Simulation summary

* RuTiBa4O8 [Cmmm, No. 65], uniaxial strain ε = -1.5% along [010]: v2-sregTM largest spin moment on one atom 1.342 μB
* CuFeO2 [P63/mmc], spins up-down-up-down: AM05+U (remark: doubtful: it relaxed to a cell whose proportions differ from the given one's by over 8%) largest spin moment on one atom 4.361 μB, energy relative to the parallel start -5.934 meV per Fe atom; vs observed: CuFeO2 (R-3m): ordered moment 4.4 μB (for Fe, by neutron diffraction)
* tetragonal double perovskite strontium iron niobate: AM05+U (remark: not the ground state) largest spin moment on one atom 4.369 μB
* CuVTe2 [P2_1/m, No. 11], parallel spin alignment: DFT (LDA) largest spin moment on one atom 1.662 μB
* CrNa3I6 [P-31c, No. 163]: PBE0 largest spin moment on one atom 3.241 μB
* CdMnSe2 [Cm]: DFT-r2SCAN largest spin moment on one atom 4.386 μB
* sodium hexafluoroiridate(IV) [P-31m, No. 162], +0.5% isotropic strain within the (0001) plane: DFT-r2SCAN largest spin moment on one atom 0.605 μB
* AlTi2BaO6 [Cm, No. 8]: optB88-vdW largest spin moment on one atom 0.681 μB
* RuPrNaH6 [F-43m, No. 216]: r2SCAN+SOC largest spin moment on one atom 1.846 μB, largest orbital moment on one atom, in size 0.257 μB
* Zn3FeZr2 [P6_3/mmc, No. 194]: optB86b-vdW (remark: doubtful) largest spin moment on one atom 1.401 μB
* Ta2VScO8 [P2, No. 3], +3% isotropic strain within the (001) plane: DFT-HSE06 largest spin moment on one atom 1.861 μB
* cubic VBaO3: DFT-PBEsol (remark: doubtful) largest spin moment on one atom 0.269 μB
* KNiCl3 [Pm-3m], on the lattice of KHgCl3: LAK largest spin moment on one atom 1.746 μB
* FeLiI4 [P2/m, No. 10], AFM, alternating (100) planes: HSE03 (remark: doubtful: a label or description may not fit the structure that was computed) largest spin moment on one atom 3.883 μB
* Cu3FeC6N6 [P-31m, No. 162], -1.5% isotropic strain within the (11-20) plane: DFT-HSE06 largest spin moment on one atom 0.944 μB
* GeCu2O4 [C2/c, No. 15], -1.5% isotropic strain within the (110) plane: N12 largest spin moment on one atom 0.534 μB; vs observed: unstrained GeCu2O4 (I41/amd): ordered moment 0.89 μB (for Cu, 2 K, neutron powder diffraction)